* AgCr4NiS8 (space group F-43m), on the lattice of AgCr4NiSe8: r2SCAN (remark: doubtful: the run may have ended in a false, metastable or unconverged electronic or spin state) net magnetization 0.96 μB/atom
* GaZnAgTe3 (space group P1, triclinic): PBEsol mean atomic volume 29.2 Å³ per atom
* Al2MoW (space group Pmmm, orthorhombic): PET-OMAD-S (machine-learned potential) (remark: without LO-TO splitting) highest phonon wavenumber at q = 0 (without LO–TO splitting) 384 1/cm
* Al4GaBAs6 (space group Cm, monoclinic): PBEsol hole conductivity effective mass (directional harmonic mean) 0.205 m_e, Hill shear modulus 43.25 GPa, modulus of elasticity (Hill average) 109.3 GPa, polycrystalline Poisson's ratio ν (Hill average) 0.263, empirically predicted hardness HV 6.531 GPa
* Al2Ga2In3As7 (space group I-4m2, tetragonal): vdW-DF-cx (remark: doubtful: it includes the strain energy of another functional's geometry) formation energy per atom -0.26 eV/atom
* LiCd2GaTe4 (space group I-42m), at 3 GPa: N12 ε∞ (isotropic average) 7.773, direction-averaged n(0) 2.788
* SiGe (space group C2/m, monoclinic): HSE06 mean atomic volume 21.4 Å³ per atom
* CdGaSn2 (space group P4/mmm): HSE06 (remark: doubtful: it includes the strain energy of another functional's geometry) formation energy per atom 0.13 eV/atom
* antifluorite sodium selenide: PBEsol κl,avg (300 K) 4.540 W/m-K, average κL at 300 K (isotopically pure) 4.591 W/m-K
* AlGa2N2As (space group P3m1, trigonal): r2SCAN+D3(BJ) electronic DOS in a window of about ±0.2 eV centered on the Fermi energy 0.092 states/eV per atom
* NbFr2SeCl5 (space group I4mm, tetragonal), [001] axis strained uniaxially by +1.5%: HSE06 theoretical bandgap 2.68 eV
* Al4InAs2Sb3 (space group Cm, monoclinic): PET-OMat-S (machine-learned potential) formation energy per atom -0.23 eV/atom
* tin dioxide (space group Ima2, orthorhombic): CAM-B3LYP theoretical bandgap 7.19 eV; vs observed: SnO2 (tetragonal): band gap = 3.6 eV (bulk value)
* aluminum phosphide (space group P4_2/mnm, tetragonal), [001] axis strained uniaxially by +3%: GW (G0W0@r2SCAN) theoretical bandgap 2.39 eV; vs observed: unstrained AlP (F-43m): band gap = 2.5 eV (0 K)
* Ag2Ba2S2Se (space group C2/m, monoclinic): PBEsol (remark: doubtful) ε∞ (isotropic average) 7.296, direction-averaged n(0) 2.701
* SnTiCu2O6 (space group Pmm2, orthorhombic): LDA+U (remark: not the ground state) net magnetization 0.20 μB/atom
* ZnHgS2 (space group P3m1, trigonal): LDA c13 54.04 GPa, c33 142.1 GPa, c44 21.05 GPa, polycrystalline Poisson's ratio ν (Hill average) 0.354, longitudinal sound velocity vl (polycrystalline) 4.038 km s⁻¹, polycrystalline transverse sound velocity 1.922 km s⁻¹
* Sc3GaAl2N6 (space group P3m1), on the lattice of In3GaAl2N6: GW (G0W0@PBEsol) theoretical bandgap 3.90 eV
* Ir2LaB2N (space group I4/mmm, tetragonal), [001] axis strained uniaxially by +1.6%: LDA electronic DOS in a window of about ±0.2 eV centered on the Fermi energy 0.205 states/eV per atom, strain energy 2.427 meV/atom, uniaxial stress (+ tensile, − compressive) 4.011 GPa
* ScLi2CsBr6 (space group R-3, rhombohedral): PBEsol Hill shear modulus 7.03 GPa, modulus of elasticity (Hill average) 18.00 GPa, c11 30.10 GPa, c12 9.27 GPa, c13 6.01 GPa
* CoSc4 (space group I4/m, tetragonal): MACE-MPA-0 (machine-learned potential) Hill shear modulus 20.84 GPa, modulus of elasticity (Hill average) 55.65 GPa, c11 80.58 GPa, c12 43.97 GPa, c13 38.77 GPa, c33 102.9 GPa
* AlNiPSe (space group R3m, rhombohedral): LDA electronic DOS in a window of about ±0.2 eV centered on the Fermi energy 0.750 states/eV per atom, Fermi-surface average of vF 4.168 10⁵ m/s
* Mo2NbHf (space group Fm-3m, cubic): PBEsol (remark: doubtful: the k-mesh, or the interpolation on it, may be too coarse) frequency of the lowest Γ-point optical mode (negative values denote imaginary frequencies) 177.5 1/cm
* TeAsI (space group P63mc): r2SCAN+D3(BJ) mean atomic volume 32.0 Å³ per atom
* Ga2Cu2Y (space group I4/mmm, tetragonal): r2SCAN formation energy per atom -0.46 eV/atom
* HfMoPtS6 (space group P3m1): rVV10 bulk modulus 47 GPa
* geikielite (magnesium titanate) (space group R-3, rhombohedral): PBEsol+DMFT largest lasting magnetic moment of any d shell in the paramagnetic regime 0.035 μB, max. instantaneous d moment 1.167 μB
* AlAuTi (space group F-43m, cubic), at the lattice parameters of HfAuAl: HSE06 theoretical bandgap 0.98 eV
* L12 Rh3Zr: PBEsol formation energy per atom -0.71 eV/atom
* SnBaNaK (space group F-43m, cubic): LDA (remark: doubtful: the result may owe much to the strain of another method's geometry) theoretical bandgap 0.45 eV
* AuPdCuSn (space group I-4m2): rev-vdW-DF2 (remark: doubtful: it relaxed to a cell whose proportions differ from the given one's by over 8%) electronic DOS in a window of about ±0.2 eV centered on the Fermi energy 0.486 states/eV per atom, Fermi-surface average of vF 6.792 10⁵ m/s
* BaAl2O4 (space group C2): HISS theoretical smallest valence-to-conduction band gap at the same k-point 6.632 eV; vs observed: BaAl2O4 (P63): optical gap = 6.5 eV (roughly, at 10 K, by ultraviolet excitation spectroscopy, on a powder)